First-principles data

compound  space group  experiment  theory  room-temperature resistivity [μΩ-cm]
TbPdGa  Pnma, #62  -  r2SCAN  48
hexagonal Fe₃Sn  -  -  PBEsol  21
Ni₂AuGe₄  R3̄m, #166  -  r2SCAN  14
orthorhombic ruthenium diboride  -  resistivity 22.5 μΩ cm (orthorhombic layered, puckered boron honeycomb, 315 K, electrical transport)  r2SCAN  28
Ca₂PtGe₃  P6/mmm, #191  -  PBEsol+SOC  45
SrBe₁₃  Fm3̄c, #226  -  r2SCAN  17
Sc₃NiPt₂In₃  P6̄2m, #189  -  r2SCAN  38
BaCuIn2Sn  I4mm  -  PBEsol+SOC  21